{"formula": "Ta5NbN6", "sg": "Imm2, No. 44", "case": "+1.6% (001) biaxial strain, out-of-plane dimension fixed", "xc": "PBE", "mean nearest-neighbour distance [Å]": 2.109, "shortest center-to-vertex distance in the Nb coordination polyhedron [Å]": 2.066, "longest Nb bond length in the first coordination shell [Å]": 2.078}
{"formula": "zinc(II) sulfide", "sg": "P6_3mc, No. 186", "case": "starting from P63mc structure 1", "xc": "PBE", "enthalpy of formation [eV/atom]": -0.8, "expt.": "ZnS (F-43m): formation enthalpy -206.1 kJ/mol"}
{"formula": "ThNiPb", "sg": "P-62m, No. 189", "xc": "PBEsol", "average volume per atom [Å^3/atom]": 22}
{"formula": "CdZn3Te4", "sg": "P3m1", "case": "+1.5% uniaxial strain along [0001], other dimensions held", "xc": "PBE", "theoretical bandgap [eV]": 0.7}
{"formula": "Al4P2AsSb", "sg": "Cm, No. 8", "case": "+1.5% uniaxial deformation along [010]", "xc": "PET-OMAD-S (machine-learned potential)", "average volume per atom [Å^3/atom]": 23}
{"formula": "Mo2Re", "sg": "Fmmm, No. 69", "case": "biaxially strained by -2% in the (001) plane", "xc": "PBE", "electronic DOS in a window of about ±0.2 eV centered on the Fermi energy [states/eV per atom]": 0.849, "Fermi velocity averaged over the Fermi surface [10⁵ m/s]": 6.813}
{"formula": "Ga2Te5", "sg": "I4/m", "xc": "PBEsol", "remark": "doubtful", "orientationally averaged electronic relative permittivity ε_r,∞": 17.33, "orientationally averaged refractive index in the long-wavelength limit": 4.163}
{"formula": "NdTe", "sg": "Fm-3m", "xc": "LDA (VWN)", "electronic DOS in a window of about ±0.2 eV centered on the Fermi energy [states/eV per atom]": 8.163, "Fermi velocity averaged over the Fermi surface [10⁵ m/s]": 0.322, "degree of spin polarisation around E_F [%]": 96.63, "maximum local spin moment [μB]": 3.541, "expt.": "ordered moment 1.1 μB (cubic, for Nd, 4.2 K)"}